Relaxed structures from a DFT study of AlSb (F-43m) with C on 3.12% of the Sb sites (5.4×10²⁰ cm⁻³); periodic array of neutral dopants, at the undoped r2SCAN+rVV10 lattice

They can include metastable forms, forms that only their symmetry keeps from distorting, and reference structures, such as a clean host or a free molecule. Many lattices were held, and may come from another functional.

A doped cell (32 Al, 1 C and 31 Sb atoms), relaxed in r2SCAN on the undoped crystal's lattice:
64
Lattice="12.3163 0 0 0 12.3163 0 0 0 12.3163" pbc="T T T"
Al 3.08 3.047 0
Al 0.005 6.186 0
Al 9.27 9.237 -0.001
Al 6.131 12.312 0
Sb 1.515 1.425 1.429
Sb 1.571 7.807 1.429
Sb 4.51 10.746 1.43
Sb 10.892 10.802 1.429
Sb 7.702 1.527 1.531
Sb 4.612 4.618 1.531
Sb 10.79 4.615 1.531
Sb 7.699 7.705 1.531
Al 0.023 3.026 3.03
Al 3.063 6.207 3.03
Al 6.111 9.254 3.03
Al 9.292 12.295 3.029
Al 6.16 3.076 3.079
Al 9.242 6.158 3.079
Al 0.006 9.237 3.051
Al 3.08 12.312 3.051
Sb 4.612 1.527 4.622
Sb 10.79 1.528 4.618
Sb 1.543 4.616 4.621
Sb 7.701 4.617 4.62
Sb 4.612 7.705 4.619
Sb 10.79 7.705 4.622
Sb 1.542 10.775 4.621
Sb 7.701 10.774 4.62
Al 3.064 3.025 6.211
Al 9.242 3.075 6.162
Al 0.023 6.207 6.211
Al 6.159 6.158 6.161
Al 3.08 9.237 6.189
Al 9.292 9.254 6.211
Al 0.005 12.312 6.19
Al 6.11 12.295 6.211
Sb 7.699 1.527 7.709
Sb 4.612 4.615 7.71
Sb 10.79 4.618 7.709
Sb 7.702 7.705 7.709
Sb 1.571 1.425 7.812
Sb 1.515 7.808 7.811
Sb 10.892 10.746 7.811
Sb 4.509 10.802 7.811
Al 0.005 3.047 9.241
Al 3.08 6.186 9.241
Al 6.131 9.237 9.241
Al 9.27 12.313 9.24
Al 6.111 3.026 9.258
Al 9.291 6.207 9.257
Al 0.361 9.593 9.597
Al 2.724 11.955 9.598
Sb 4.509 1.426 10.751
Sb 10.892 1.425 10.806
Sb 1.542 4.617 10.778
Sb 7.701 4.616 10.778
Sb 4.51 7.807 10.807
Sb 10.892 7.807 10.75
C 1.542 10.775 10.779
Sb 7.701 10.775 10.778
Al 2.724 9.593 11.961
Al 0.362 11.956 11.96
Al 9.292 3.026 12.299
Al 6.111 6.206 12.299
